{"formula": "trigonal ordered W0.5Mo0.5N", "sg": "P3m1", "xc": "LDA", "remark": "doubtful", "average Fermi velocity [10⁵ m/s]": 3.314}
{"formula": "orthorhombic ordered Hf0.5Ti0.5C", "sg": "Cmmm", "xc": "optB86b-vdW", "remark": "doubtful", "average Fermi velocity [10⁵ m/s]": 5.770}
{"formula": "orthorhombic MoAg", "sg": "Cmmm", "case": "+1% uniaxial strain along [001]", "xc": "PBE", "remark": "doubtful", "average Fermi velocity [10⁵ m/s]": 4.991}
{"formula": "L10 FePt", "sg": "P4/mmm", "case": "-1% biaxial strain in the (001) plane", "xc": "LDA", "average Fermi velocity [10⁵ m/s]": 4.300, "electron spin polarization in an energy window around EF [%]": -8.21, "largest on-site spin moment [μ_B]": 2.628, "strain energy [meV atom⁻¹]": 3.320, "average in-plane normal stress (+ tensile, − compressive) [GPa]": -4.137, "expt.": "FePt (P4/mmm): ordered moment = 2.8 μB (for Fe, by neutron diffraction, on a bulk sample)"}
{"formula": "cubic Ga3Li", "sg": "Pm-3m", "case": "-0.8% biaxial strain in the (111) plane", "xc": "PBE", "remark": "doubtful", "average Fermi velocity [10⁵ m/s]": 11.67}
{"formula": "trigonal SnSbBr", "sg": "P3m1", "xc": "PBE+D3(BJ)", "average Fermi velocity [10⁵ m/s]": 3.964}
{"formula": "hexagonal PdSe", "sg": "P63/mmc", "case": "+2% uniaxial strain along [0001], other dimensions held", "xc": "r²SCAN", "average Fermi velocity [10⁵ m/s]": 4.319, "strain energy [meV atom⁻¹]": 3.667, "uniaxial stress (tension positive) [GPa]": 3.170}
{"formula": "orthorhombic InBi", "sg": "Pmmn", "case": "-2% biaxial strain in the (001) plane", "xc": "RPBE+D3", "remark": "doubtful", "average Fermi velocity [10⁵ m/s]": 10.29}
{"formula": "Mo3Pt", "sg": "Pm-3m", "xc": "PBE", "remark": "doubtful", "average Fermi velocity [10⁵ m/s]": 5.895}
{"formula": "cubic PdIn3", "sg": "Pm-3m", "case": "on the lattice of PdCd3", "xc": "PBE", "average Fermi velocity [10⁵ m/s]": 11.39}
{"formula": "B2 IrAl", "xc": "PBE", "average Fermi velocity [10⁵ m/s]": 4.395, "G_VRH [GPa]": 88.96, "Hill Young's modulus EH [GPa]": 236.5, "C11 [GPa]": 300.0, "C12 [GPa]": 195.6, "C44 [GPa]": 127.1}
{"formula": "rhombohedral BiGaAsSb", "sg": "R3m", "xc": "LDA", "remark": "doubtful", "average Fermi velocity [10⁵ m/s]": 11.17}